First-principles data

Task: estimate the PBE+D3 result for monoclinic germanium phosphide.
Answer: average volume per atom 19.7 Å3/atom
When GeP (C2/m) is measured, the volume is 20.75 Å³/atom (90 K, diffraction).

Task: estimate the DFT-PBE result for tetragonal ADA (ammonium dihydrogen arsenate) (remark: of the electrons alone, at long wavelengths).
Answer: optical index n 1.58 and birefringence Δn 0.0920
In experiments on it, the refractive index is 1.5766 (tetragonal, at 589 nm, in the basal plane).